WNi4 [I4/m] | GGA-PBEsol | mean atomic volume: 11.3 A^3/atom [measured: volume = 11.67 Å³/atom (diffraction)]
Hf2TiVSi8 [Cm] | PET-MAD-S 1.6 (machine-learned potential) | mean atomic volume: 14.8 A^3/atom